Computed values

According to DFT-PBE, SnGeSi2O8 (space group P2/m, No. 10) (biaxial ε∥ = +1.5%, (001) plane) has a theoretical energy band gap of 2.28 eV.

According to DFT-PBEsol, LuTa3O9 (space group P21/m) (-2.25% biaxial strain in the (100) plane) (remark: doubtful) has a mh* (harmonic average over directions) of 1.660 m₀.

Experimentally, unstrained Na2CuF4 (P21/c) has a volume of 12.26 Å³/atom (diffraction). At the SevenNet-l3i5 (machine-learned potential) level, Na2CuF4 (space group P21/c, No. 14) (+3% strain applied along the [010] axis) shows a V/N of 12.9 Å³/atom.

According to SCAN, GeCo (space group Pm-3m) has a D(E) averaged from about 0.2 eV below to about 0.2 eV above EF of 0.254 states/eV per atom, an average band velocity magnitude at EF of 7.803 10⁵ m/s, an electron spin polarization in an energy window around EF of 26.51 % and a largest on-site spin moment of 0.990 Bohr magnetons.

At the DFT-PBE level, Ta2Al (space group P42/mnm, No. 136) (constrained to the V2Al lattice) shows a D(E) averaged from about 0.4 eV below to about 0.4 eV above EF of 0.548 states/eV per atom.

According to DFT-PBEsol, Bi2VAsO8 (space group I-4, No. 82) has a mh* (harmonic average over directions) of 1.167 m₀.

According to MACE-MPA-0 (machine-learned potential), Zr4MoN5 (space group R-3m, No. 166) has a Voigt–Reuss–Hill shear modulus of 100.5 GPa, a Young's modulus E in the Hill approximation of 264.4 GPa, an elastic stiffness c11 of 375.6 GPa, an elastic stiffness c12 of 170.8 GPa, an elastic stiffness c13 of 184.2 GPa and an elastic stiffness c33 of 319.4 GPa.

Experimentally, unstrained SnS (orthorhombic puckered-layer (Pmcn), Pnma) has a smallest direct gap of 1.28 eV (300 K, polarized reflection/transmission). According to r2SCAN+rVV10, SnS (tin monosulfide) (space group P63mc, No. 186) (constrained to the PbS lattice) (remark: doubtful: the gap is so narrow that the bands may be crossed or inverted) has a theoretical direct band gap of 0.779 eV.

At the PBE+D3(BJ) level, LiGaSSe (space group P3m1, No. 156) (biaxial ε∥ = +2%, (0001) plane) shows a unit cell dimension a of 3.939 Å, a c lattice constant of 12.81 Å, a density ρ of 3.621 g/cc, a mean nearest-neighbour (NN) spacing of 2.410 Å, a min. Ga–1NN distance of 2.463 Å and a maximum distance from Ga to its first-shell neighbors of 2.521 Å.

Experiment gives SiC (F-43m) a band gap of 2.3 eV (β, sphalerite, 298 K). At the DFT-PBE level, β-silicon carbide shows a theoretical energy band gap of 1.37 eV.

Experiment gives PtO2 (P-3m1) a band gap of 1.3 eV (film, optical). At the HSE06@PBE level, β-platinum dioxide shows a theoretical energy band gap of 1.71 eV.

According to DFT-PBEsol, a 2D slab of Mg2GeBr6 (constrained to the Mg2SnBr6 lattice) has an ionization energy of 6.56 eV.

At the DFT-r2SCAN level, chalcopyrite lithium thioindate shows a mh* (harmonic average over directions) of 0.620 m₀.

At the DFT-r2SCAN level, Ni3MoF12 (space group I4/mmm, No. 139) shows a largest on-site spin moment of 1.950 Bohr magnetons.

According to DFT-PBEsol, LiNO3 (space group R-3c) has a V/N of 9.4 Å³/atom.

According to r2SCAN+rVV10, SrPbTi2O6 (space group P4/mmm, No. 123) (biaxial ε∥ = +1%, (001) plane) (remark: doubtful) has a mh* (harmonic average over directions) of 1.486 m₀.

According to DFT-PBE, CaAl2HfO6 (space group P4/mmm, No. 123) (constrained to the SrAl2HfO6 lattice) has a conduction-band effective mass of 0.60 m₀.

At the LAK level, Sn3SSe5 (space group R3) (-0.75% biaxial strain in the (0001) plane) shows a conduction-band effective mass of 0.33 m₀.

According to DFT-r2SCAN, IrAg3 (space group Pmm2) (remark: doubtful) has an average band velocity magnitude at EF of 5.455 10⁵ m/s.

According to DFT-r2SCAN, YScO3 (yttrium scandate) (space group R-3c, No. 167) has a V/N of 12.5 Å³/atom.

According to DFT-r2SCAN, K2AgSbI6 (space group Fm-3m) (at 2 GPa) has a theoretical direct band gap of 1.676 eV.

At the DFT-PBEsol level, a 2D slab of HfSn3S8 (biaxial strain ε∥ = -1%) shows a strain energy per atom of 2.303 meV atom⁻¹ and an average in-plane stress (tensile positive) of -0.927 N/m.

At the DFT-PBEsol level, Ti3In (space group Pm-3m, No. 221) shows a density ρ of 6.195 g/cc, a mean nearest-neighbour (NN) spacing of 2.904 Å, a unit cell dimension a of 4.107 Å and an avg. NN distance at the Ti site (12 neighbors) of 2.904 Å.

According to MEAM (force field), Fe2Co3Ni3 (space group Pmmm, No. 47) (-2.4% strain applied along the [100] axis) has a V/N of 11.2 Å³/atom.

At the DFT-PBEsol level, Ga3P2As (space group Imm2) (on the lattice of In3P2As) shows a bulk modulus B0 of 21 GPa.

At the DFT (LDA) level, Ba2ZnGe2O7 (space group P-421m) shows a conduction-band effective mass of 0.37 m₀.

At the DFT-PBE level, Hf2N2O (space group Cc) shows a density ρ of 10.51 g/cc, a mean nearest-neighbour (NN) spacing of 2.057 Å, a unit cell dimension a of 9.373 Å, a lattice parameter b of 5.526 Å, a c lattice constant of 5.853 Å and a conventional unit cell angle β of 123.3 °.

At the vdW-DF2 level, double perovskite LiLa2RuO6 shows a conduction-band effective mass of 1.49 m₀.

According to DFT-r2SCAN, Li3SrAlTe4 (space group P-43m, No. 215) (biaxial ε∥ = -1%, (001) plane) has a mh* (harmonic average over directions) of 0.819 m₀.

At the DFT-r2SCAN level, AgMnOF3 (space group P21, No. 4) shows a net magnetic moment μ of 0.50 μB per atom.

At the DFT-r2SCAN level, GaVSe4 (space group Cmmm, No. 65) shows a D(E) averaged from about 0.2 eV below to about 0.2 eV above EF of 0.561 states/eV per atom, an electron spin polarization in an energy window around EF of 50.13 % and a largest on-site spin moment of 1.288 Bohr magnetons.

At the vdW-DF-C09 level, a 2D slab of SnSSe shows a minimum optical phonon frequency ω_min at the Γ point (imaginary modes negative) of 140.3 cm⁻¹.